Task: estimate the r2SCAN result for a (112)-oriented YPt<sub>2</sub>Si<sub>2</sub> surface in P4/nmm.
Answer: r²SCAN adsorption energy of H -0.37 eV, r²SCAN adsorption energy of O -1.58 eV and difference in adsorption energies (H minus O) at the r²SCAN level 1.20 eV

Task: estimate the HSE06 result for Bi<sub>16</sub>SnO<sub>19</sub>(SO<sub>3</sub>)<sub>7</sub> in P1.
Answer: ΔH<sub>f</sub> -1.19 eV/atom

Q: What does r2SCAN give for Zn<sub>2</sub>Ge<sub>3</sub>O<sub>8</sub> in P4<sub>3</sub>32 (remark: no self-trapped carrier was found)?
A: The energy gain on self-trapping of an excess electron is 0.00 eV and the electron self-trapping energy at a metal or metalloid site is 0.00 eV.

Q: What does r2SCAN+rVV10 give for the (10-1) surface of BaPt2P3 in P21/c (remark: may be polar)?
A: The surface energy is 1.24 J m⁻².

Q: What does r2SCAN give for KAg5Cd7 in Imm2?
A: The modulus of rigidity (G) is 19 GPa and the Young's modulus E is 51 GPa.

Q: What does HSE06 give for HgZnGe<sub>2</sub>As<sub>4</sub> in I-4?
A: The calculated smallest valence-to-conduction band separation at the same k-point is 0.46 eV and the calculated band gap in the presence of spin-orbit coupling is 0.34 eV.

Task: estimate the HSE06 result for ordered TlTe<sub>0.5</sub>S<sub>1.5</sub> in Pnma.
Answer: calculated smallest valence-to-conduction band separation at the same k-point 2.02 eV and calculated band gap in the presence of spin-orbit coupling 1.75 eV
When TlTe0.5S1.5 (Pnma) is measured, the smallest direct gap is 1.61 eV (UV/Vis/NIR absorption).

Task: estimate the r2SCAN result for a (116)-oriented NbPd<sub>2</sub>Pt surface in I4/mmm.
Answer: work function φ 4.48 eV

Task: estimate the evGW0 result for Sc<sub>3</sub>Ga<sub>5</sub>O<sub>12</sub> in Ia-3d.
Answer: calculated E<sub>g</sub> 6.71 eV

Task: estimate the r2SCAN result for RbMnO2 in P-1.
Answer: calculated density 4.20 g/cm3, E<sub>compound</sub> − E<sub>competing</sub> phases -59 meV/atom and cohesive energy (E<sub>coh</sub>) 4.38 eV/atom

Q: What does r2SCAN give for GdCuZn<sub>2</sub> in Cmcm?
A: The calculated E<sub>g</sub> is 0.00 eV.

Q: What does r2SCAN+rVV10 give for TaWS4 in Pm?
A: The energy barrier for interlayer sliding is 1.88 meV/Å^2 and the interlayer sliding barrier (at the harder gap if there are two) is 1.88 meV/Å^2.

Task: estimate the r2SCAN result for SrLaAl4 in F-43m.
Answer: calculated density 4.06 g/cm3, E<sub>compound</sub> − E<sub>competing</sub> phases 18 meV/atom, cohesive energy (E<sub>coh</sub>) 3.75 eV/atom and electronic density of states at the Fermi level N(E<sub>F</sub>) 0.52 per eV per atom

Q: What does r2SCAN give for the (110) surface of half-Heusler ZrCoSb in F-43m (no spin)?
A: The IP is 4.03 eV.

Task: estimate the r2SCAN result for a (110)-oriented La<sub>2</sub>AuSi<sub>3</sub> surface in Fmmm.
Answer: surface energy 1.10 J m⁻²

Task: estimate the r2SCAN result for PaTiTc<sub>2</sub> in Fm-3m.
Answer: bulk modulus 179 GPa